Calculated properties

W3Mo5N8 (Cm, no. 8) | DFT-PBE | density of states within about 0.4 eV of the Fermi energy: 0.399 states/eV per atom
PdNi6Cu2Sn3 (P-3m1, no. 164), at p = 3 GPa | DFT-PBE | density of states within about 0.4 eV of the Fermi energy: 0.583 states/eV per atom
ZrMo3N4 (P-3m1), P3m1 order with 12% unlike pairs | DFT-r2SCAN | density of states within about 0.4 eV of the Fermi energy: 0.387 states/eV per atom | ΔE relative to the P-3m1 configuration: 0.001 meV atom⁻¹
AuAgSn2 (P3m1, no. 156) | DFT-PBEsol | density of states within about 0.4 eV of the Fermi energy: 0.347 states/eV per atom
Nb2S5 (Pmm2, no. 25) | SCAN | density of states within about 0.4 eV of the Fermi energy: 0.330 states/eV per atom
In3Al3N4As2 (P3m1, no. 156), +1.5% biaxial strain parallel to (0001), zero out-of-plane strain | DFT-r2SCAN | density of states within about 0.4 eV of the Fermi energy: 0.052 states/eV per atom | strain-induced change in total energy: 5.646 meV atom⁻¹ | direction-averaged in-plane stress σip (positive for tension): 3.620 GPa
Fe (I4/mmm, no. 139), -1.2% axial strain in the [001] direction | DFT-PBE | density of states within about 0.4 eV of the Fermi energy: 1.290 states/eV per atom | highest phonon frequency at q = 0 for the cell used in the calculation: 269.9 cm⁻¹ | maximum local spin moment: 1.486 Bohr magnetons | strain-induced change in total energy: 1.365 meV atom⁻¹ | axial stress under uniaxial loading (tensile positive): -2.789 GPa [expt.: unstrained Fe (fcc, Fm-3m): ordered moment = 0.7 μB (for Fe, metastable fcc phase)]
W3VS5Se3 (P3m1), +3% biaxial strain in the (0001) plane, other dimensions held | rev-vdW-DF2 | density of states within about 0.4 eV of the Fermi energy: 0.185 states/eV per atom | DOS spin polarization near EF: -22.59 % | maximum local spin moment: 0.757 Bohr magnetons | strain-induced change in total energy: 24.91 meV atom⁻¹ | direction-averaged in-plane stress σip (positive for tension): 6.798 GPa
HfVN2 (P4/mmm), no spin | WC | density of states within about 0.4 eV of the Fermi energy: 0.719 states/eV per atom
Hf5ZrC2N4 (P-3m1, no. 164) | DFT-PBE | density of states within about 0.4 eV of the Fermi energy: 0.268 states/eV per atom
SnReS2Te2 (Pmn21, no. 31) | rev-vdW-DF2 | density of states within about 0.4 eV of the Fermi energy: 0.532 states/eV per atom
CoAgAl2 (P4/mmm, no. 123), ferromagnetic | WC | density of states within about 0.4 eV of the Fermi energy: 0.369 states/eV per atom | DOS spin polarization near EF: 2.21 % | maximum local spin moment: 0.527 Bohr magnetons
Li3HgB4C4 (P2/m, no. 10) | optB88-vdW | density of states within about 0.4 eV of the Fermi energy: 0.186 states/eV per atom
Mo6TlS8 (R-3, no. 148) | vdW-DF-cx | density of states within about 0.4 eV of the Fermi energy: 0.567 states/eV per atom
CuBS2 (Amm2, no. 38) | rev-vdW-DF2 | density of states within about 0.4 eV of the Fermi energy: 0.150 states/eV per atom
La3RuAl2O9 (P4/mmm, no. 123) | revTPSS | density of states within about 0.4 eV of the Fermi energy: 0.191 states/eV per atom
TaMoS4 (P-3m1, no. 164), -0.8% (10-10) biaxial strain | DFT (LDA) (remark: doubtful) | density of states within about 0.4 eV of the Fermi energy: 0.320 states/eV per atom
ZrNb3O8 (Cmmm) | DFT (LDA) | density of states within about 0.4 eV of the Fermi energy: 0.521 states/eV per atom | Voigt–Reuss–Hill shear modulus: 74.13 GPa | Hill Young's modulus EH: 202.7 GPa | isotropic Poisson ratio (VRH): 0.367 | longitudinal sound velocity vl (polycrystalline): 7.746 km s⁻¹ | transverse elastic wave velocity in the polycrystal: 3.551 km s⁻¹
HfNbN2 (Pmmn, no. 59) | DFT-PBE | density of states within about 0.4 eV of the Fermi energy: 0.339 states/eV per atom | ΔE relative to the P-6m2 configuration: -21.99 meV atom⁻¹
β-Fe2PO5, at p = 2.5 GPa | DFT-PBEsol | density of states within about 0.4 eV of the Fermi energy: 0.535 states/eV per atom | maximum local spin moment: 3.687 Bohr magnetons [expt.: Fe2PO5 (Pnma) at ambient pressure: ordered moment = 4.22 μB (for Fe, the larger of two iron sites, at 12.1 K)]
HfTi4Se10 (P-3m1), +1.6% biaxial strain in the (0001) plane | PBE+D3(BJ) (remark: doubtful: the average over energy may be far from the value at the Fermi level itself, and can even change the other way) | density of states within about 0.4 eV of the Fermi energy: 0.292 states/eV per atom
Co2RuPtSi8 (Pmm2) | AM05 | density of states within about 0.4 eV of the Fermi energy: 0.395 states/eV per atom
Sn8SSe4Te3 (Pm, no. 6), at the lattice parameters of Ge8SSe4Te3 | rev-vdW-DF2 | density of states within about 0.4 eV of the Fermi energy: 0.120 states/eV per atom
ZrTi3Nb2N6 (P4/mmm), +3% uniaxial strain along [100] | DFT (LDA) | density of states within about 0.4 eV of the Fermi energy: 0.457 states/eV per atom